Calculated properties

We ran MS1 on tetragonal Ca2 O4 Zr1 in I4/mmm and found that its volume is 15 Å³ per atom. We ran DFT (r2SCAN) on monoclinic Hf1 Li2 N6 Zr3 in Cm and found that its volume is 12 Å³ per atom. We ran DFT (PBEsol) on orthorhombic Au1 Cs3 Ge4 in Pmmn (-0.5% [010] uniaxial strain) and found that its volume is 35 Å³ per atom. Experimentally, unstrained Au1 Cs3 Ge4 (Pmmn) has a volume of 35.69 Å³/atom (diffraction). We ran MACE-MPA-0 (machine-learned potential) on tetragonal Gd1 Sc1 Si1 in I4/mmm (+4.5% (001) biaxial strain) and found that its volume is 24 Å³ per atom. When rhombohedral Al6 C3 N2 in R$\bar{3}$m is calculated with MACE-MPA-0 (machine-learned potential), the volume is 12 Å³ per atom. Experiment gives it a volume of 11.08 Å³/atom (diffraction). When cubic Ag1 Al1 Cu1 Mn1 in F$\bar{4}$3m is calculated with DFT (r2SCAN), the volume is 15 Å³ per atom. We ran N12 on tetragonal Fe3 Mn3 Ni1 Pt1 in P4mm (remark: doubtful) and found that its volume is 11 Å³ per atom. We ran hybrid DFT (HSE06) on trigonal Bi2 Pb7 in P$\bar{3}$1m and found that its volume is 31 Å³ per atom. We ran HSE06+D3(BJ) on orthorhombic Br1 I1 N2 Zr2 in Pmm2 and found that its volume is 22 Å³ per atom. When PbMg2Se2Te in P3m1 is calculated with PET-OMAD-S (machine-learned potential), the volume is 25 Å³ per atom. We ran optPBE-vdW on orthorhombic Cl3 Y1 in Pmmn and found that its volume is 28 Å³ per atom. In experiments on Cl3 Y1 (C2/m), the volume is 31.05 Å³/atom (diffraction). When tetragonal Cr1 K1 Li1 O4 in I$\bar{4}$ is calculated with DFT (PBEsol), the volume is 17 Å³ per atom. Measurements on Cr1 K1 Li1 O4 (Pna21) find a volume of 15.01 Å³/atom (diffraction). When SrCaIrAuIn4 in P1 (+2% biaxial strain in the (001) plane) is calculated with PET-MAD-S 1.6 (machine-learned potential), the volume is 24 Å³ per atom. We ran GAM on trigonal Mg3 S1 Te2 in P3m1 and found that its volume is 31 Å³ per atom. We ran DFT (LDA) on trigonal S2 Se4 Ti1 Zr2 in P3m1 (P = 0.5 GPa) and found that its volume is 21 Å³ per atom. We ran DFT (r2SCAN) on Pt5Zn3 in Cmmm and found that its volume is 15 Å³ per atom.